Calculated properties

1. Au3AgNi2 (P4/mmm): EAM (force field) volume 15.0 Å³/atom
2. RbPBr6 (C2/m), -1.5% equibiaxial strain in (001): LDA volume 29.6 Å³/atom
3. RbSnH (P2_1/m): PBEsol+SOC volume 29.3 Å³/atom
4. MgSe (magnesium selenide) (Cmc2_1): r²SCAN volume 26.2 Å³/atom
5. SrAu2O4 (I4_1/a): r²SCAN+D3(BJ) volume 13.9 Å³/atom; vs experimental value: volume 13.88 Å³/atom (diffraction)
6. Ti2Al3 (P4/m): EAM (force field) volume 17.3 Å³/atom
7. Te4Sb3AsBr4 (Cm): SCAN+rVV10 volume 32.7 Å³/atom
8. Zr6Cr3Ir2Pd (Cmmm): PBEsol volume 16.9 Å³/atom
9. TiSiC2 (P63mc), at 5 GPa: r²SCAN volume 11.4 Å³/atom
10. ordered Mg0.6Zn0.4Te (I-4m2): PET-MAD-S 1.6 (machine-learned potential) volume 31.5 Å³/atom
11. CsZnSbBrCl5 (P1): PBEsol volume 33.4 Å³/atom
12. sphalerite zinc selenide, uniaxial [111] strain of -3%: PET-MAD-S 1.6 (machine-learned potential) volume 22.4 Å³/atom; vs experimental value: unstrained ZnSe (F-43m): volume 22.55 Å³/atom (diffraction)
13. Sc2ZnAl (Pmma): BEEF-vdW volume 19.1 Å³/atom
14. La6MoO12 (R-3), pressure: 6 GPa: PBEsol volume 15.0 Å³/atom
15. RbCd2BO3Cl2 (R32): vdW-DF3-opt1 volume 24.5 Å³/atom
16. HfZr2S6 (P-31m): r²SCAN+D3(BJ) volume 22.6 Å³/atom
17. In2S2Se (I4_1md): r²SCAN volume 31.2 Å³/atom
18. CoNiCuAl3 (Amm2): r²SCAN volume 12.3 Å³/atom
19. MgYPdRh (F-43m): PBEsol volume 17.7 Å³/atom
20. SnPb5Si4Ge2 (Cm): PBEsol volume 29.5 Å³/atom
21. TaAgZnIn (P4mm): HSE06 volume 17.6 Å³/atom
22. ε1-copper germanide: r²SCAN volume 12.4 Å³/atom
23. CdHgBe2Te4 (P3m1): PBEsol volume 27.9 Å³/atom
24. NaAgCaPbCl6 (R3): LDA volume 25.1 Å³/atom